DFT results

LAK run on austenitic Ni₂MnGa finished: volume = 12.8 Å³/atom
HSE run on alpha-tin monosulfide (Pnma, #62), geometry optimized at the r²SCAN+rVV10 level (remark: on the structure from r²SCAN+rVV10, of the electrons alone, at long wavelengths) finished: refractive index = 3.45, birefringence = 0.259 [experiment: SnS (Pnma): refractive index = 3.6 (single crystal, doped, infrared reflectivity)]
PBE+D3 run on rocksalt sodium chloride (Fm3̄m, #225) finished: volume = 21.7 Å³/atom [experiment: volume = 21.99 Å³/atom (293 K, diffraction)]
BLYP run on sodium triborate (NaB₃O₅) (P2₁/c, #14) finished: volume = 11.9 Å³/atom [experiment: volume = 11.12 Å³/atom (diffraction)]
HSEsol run on Ni₄B₃ (Pnma, #62) finished: formation energy = -0.31 eV/atom [experiment: formation enthalpy = -179.1 kJ/mol (orthorhombic, 298 K)]
BEEF-vdW run on eulytite (bismuth orthosilicate) finished: isotropic shear modulus = 48.9 GPa, isotropic Young's modulus = 112 GPa, isotropic Poisson's ratio = 0.148, elastic constant C11 = 122 GPa, elastic constant C12 = 19.0 GPa, elastic constant C13 = 19.0 GPa
LAK run on Pr₃Ga₃Ge₂O₁₀S₃ (P6̄2c, #190) finished: formation energy = -2.40 eV/atom
revPBE+D3 run on sillenite-type bismuth silicon oxide finished: lattice constant a = 10.103 Å [experiment: a = 10.1 Å (cubic, single crystal)]
GGA-PBEsol run on cadmium orthosilicate (Cd₂SiO₄) (Fddd, #70) finished: formation energy = -1.88 eV/atom
B3LYP run on chromium tetraphosphide (CrP₄) (C2/c, #15) finished: volume = 16.6 Å³/atom
OFR2 run on orthorhombic bismuth sulfide finished: lattice constant a = 11.336 Å, lattice constant b = 3.974 Å, lattice constant c = 11.023 Å [experiment: a = 11.269, b = 3.972, c = 11.129 Å (diffraction, on the paper's own axes)]
PBE0 run on hashemite (barium chromate) finished: lattice constant a = 9.079 Å, lattice constant b = 5.601 Å, lattice constant c = 7.350 Å [experiment: a = 9.117, b = 5.526, c = 7.335 Å (powder X-ray diffraction at ambient conditions, on the paper's own axes)]
HSE06+D3 run on B2 LuIr (Pm3̄m, #221) finished: spin moment of Ir = 0.00 μB
vdW-DF2 run on Na₂Ti₂As₂O (I4/mmm, #139) finished: volume = 19.1 Å³/atom
vdW-DF-cx run on Pd2TiIn (Fm-3m) finished: formation energy = -0.60 eV/atom
MS2 run on terbium nitride (TbN) (Fm3̄m, #225) finished: isotropic shear modulus = 127 GPa, isotropic Young's modulus = 307 GPa, isotropic Poisson's ratio = 0.206, elastic constant C11 = 350 GPa, elastic constant C12 = 85.4 GPa, elastic constant C13 = 85.4 GPa
r2SCAN0 run on sellaite (magnesium fluoride), at the r²SCAN equilibrium geometry finished: calculated least direct gap = 10.81 eV [experiment: band gap = 12.4 eV (reflectance)]
r2SCANh run on α-aluminum hydride finished: lattice constant a = 4.433 Å, lattice constant c = 11.739 Å [experiment: a = 4.449, c = 11.804 Å (powder)]
GGA-PBE run on SrMg₃SiN₄ (I4₁/a, #88) finished: formation energy = -0.97 eV/atom
RPBE run on Ba9SrTi10O30 (P4) (remark: of the electrons alone, at long wavelengths) finished: refractive index = 2.32, birefringence = 0.235
PET-OMat (a learned potential that was trained on PBE), at its own relaxed structure and not DFT's run on rock-salt BaO (Fm-3m) finished: formation energy = -2.47 eV/atom [experiment: formation enthalpy = -553.5 kJ/mol (NaCl type, 298 K)]
BEEF-vdW run on orthorhombic vanadium pentoxide (Pmmn, #59) finished: volume = 14.4 Å³/atom [experiment: volume = 12.80 Å³/atom (292 K, diffraction)]
LAK run on Ca₃Al₂Si₃O₁₂ garnet finished: lattice constant a = 11.881 Å [experiment: a = 11.84 Å (garnet)]
HSE06 with spin-orbit coupling run on cubic vacancy-ordered double perovskite rubidium hexaiodotellurate, geometry optimized at the r²SCAN+rVV10 level finished: calculated least direct gap = 1.81 eV